Calculated properties

At the revTPSS level, the YTaO₄ (010) surface in P2₁/c (7.4 Å thin film) shows an E_vac − E_CBM of 3.80 eV. At the LDA level, the ScAlO₃ (11-20) surface in R3c (7.7 Å thin film) shows an E_vac − E_CBM of 3.28 eV. At the LDA level, the RbAgHfTe₃ (010) surface in P2₁/m (8.3 Å thin film) shows an E_vac − E_CBM of 3.60 eV. At the r2SCAN+rVV10 level, the SnGeSeTe (11-20) surface in R3m (8.3 Å thin film) shows an E_vac − E_CBM of 4.05 eV. At the PBE0@PBE level, the scheelite-type SrMoO₄ (001) surface in I4₁/a (9.1 Å thin film) shows an E_vac − E_CBM of 2.56 eV. At the PBE level, a nanosheet of PbSnO₂ (remark: doubtful) shows an E_vac − E_CBM of 1.83 eV. According to PBEsol, the (110) surface of HgTe in F-43m (6.9 Å film) has an E_vac − E_CBM of 4.15 eV. In experiments on HgTe (F-43m), the electron affinity is 5.5 eV. According to HSE06+D3(BJ), the LiF (001) surface (17.6 Å thin film) has an E_vac − E_CBM of 0.85 eV. Experimentally, LiF (Fm-3m) has an electron affinity of 1 eV (nanostructure, 15 nm nanocrystalline film on Si(001), not epitaxial, (e). According to PBEsol, the (100) surface of Li2CaGeO4 in I-42m (7.7 Å film) has an E_vac − E_CBM of 3.63 eV. According to WC, the PdAsSe (110) surface in P2₁3 (4.3 Å thin film) has an E_vac − E_CBM of 4.85 eV. According to HSE06@PBE, the (110) surface of zinc-blende ZnS in F-43m (9.6 Å film) has an E_vac − E_CBM of 3.45 eV. Measurements on it find an electron affinity of 3.8 eV ((110) face, photoemission ionisation energy minus band gap). At the PBEsol level, a sheet of BiGaS3 shows an E_vac − E_CBM of 4.74 eV.